a search for surface states (r2SCAN) run on orthorhombic Al₂As₃BeCuGeS₂ [C222, #21] finished: calculated energy range of the band gap covered by surface states = 0.00 eV, calculated in-gap extent of occupied surface states above the bulk VBM = 0.00 eV, calculated energy depth to which empty surface states extend into the bandgap = 0.00 eV
r²SCAN run on higher manganese silicide Mn₄Si₇ finished: theoretical density = 5.39 g cm⁻³, cohesive energy E_c = 4.39 eV atom⁻¹ [measured: density = 5.186 g/cm³ (tetragonal Mn4Si7 type)]
r²SCAN run on cubic Hf₄InPt₄Sb₃ [P4̄3m, #215] finished: net spin moment = 0.00 μB per atom
HSEsol run on tetragonal AlCu₁₆Hg₇LaSi₇Te₃₂ [P4̄2m, #111] finished: mean atomic volume = 27.9 Å³ per atom
r2SCAN+U run on tetragonal BeCuO₂ [P4₂/mmc, #131] finished: theoretical density = 4.98 g cm⁻³, decomposition energy (negative if stable) = 30 meV per atom
r²SCAN run on monoclinic C₁₀Hf₅Nb₃Sc₂ [P2₁/m, #11] finished: mean atomic volume = 12.1 Å³ per atom
r²SCAN run on monoclinic O₈Ti₃Zn₂ [P2₁/c, #14] finished: B_0 = 214 GPa
r2SCAN+rVV10 run on Al2TeS2 [I41md], (114) surface (remark: perhaps lowered by a distortion) finished: surface energy γ = 0.84 J m⁻²
r²SCAN run on orthorhombic Ca₄K₂NaO₂₀Re₄Tl [Pmma, #51] finished: mean atomic volume = 18.0 Å³ per atom
r²SCAN run on ScGeO3 [P-31m] finished: shear modulus μ = 53 GPa, Young modulus = 139 GPa
GGA-PBEsol run on orthorhombic IrNiSb₃ [Pnma, #62] finished: net spin moment = 0.00 μB per atom
HSEsol run on triclinic ordered Hf₀.₂₅Zr₀.₇₅SnO₃ [P1, #1] finished: heat of formation = -2.71 eV atom⁻¹
r²SCAN run on orthorhombic NiPt₂Si₃ [Pnma, #62] finished: net spin moment = 0.00 μB per atom
r2SCANh run on Mg15Hf16OsN32 [P-4m2] finished: net spin moment = 0.00 μB per atom
r2SCAN+rVV10 run on LiMg2AlTe4 [I-42m] finished: theoretical density = 3.89 g cm⁻³, decomposition energy (negative if stable) = 4 meV per atom, cohesive energy E_c = 3.30 eV atom⁻¹
r²SCAN run on hexagonal Sc₂Sn₃Y₃ [P6₃/mcm, #193] finished: theoretical density = 5.63 g cm⁻³, decomposition energy (negative if stable) = -9 meV per atom, cohesive energy E_c = 4.61 eV atom⁻¹, DOS(E_F) = 0.50 per eV per atom
r²SCAN run on tetragonal Bi₂OSr₄ [I4/mmm, #139] finished: calculated min. direct gap = 1.44 eV
r²SCAN run on monoclinic BaCaCdGa₂GeO₈ [Pc, #7] finished: theoretical density = 5.14 g cm⁻³, decomposition energy (negative if stable) = 48 meV per atom, cohesive energy E_c = 4.93 eV atom⁻¹
HSEsol run on cubic In₄S₄Sn [Pa3̄, #205] finished: mean atomic volume = 26.3 Å³ per atom
r2SCAN+rVV10 run on Cd6SnSe8 [F-43m] finished: net spin moment = 0.00 μB per atom
DFT-LDA run on cubic LaPd₃S₄ [Pm3̄n, #223] finished: theoretical density = 6.69 g cm⁻³, decomposition energy (negative if stable) = -51 meV per atom, DOS(E_F) = 0.46 per eV per atom
r2SCAN+D4 run on rhombohedral Y₂S₃ (yttrium sesquisulfide) [R3̄m, #166] finished: net spin moment = 0.00 μB per atom
r²SCAN run on eta-N₃Ta₂ [Pnma, #62] finished: net spin moment = 0.00 μB per atom
r²SCAN run on orthorhombic ZnP₂ (zinc diphosphide) [Pna2₁, #33] finished: B_0 = 77 GPa [measured: ZnP2 (P43212): bulk modulus = 62.91 GPa (listed as experimental)]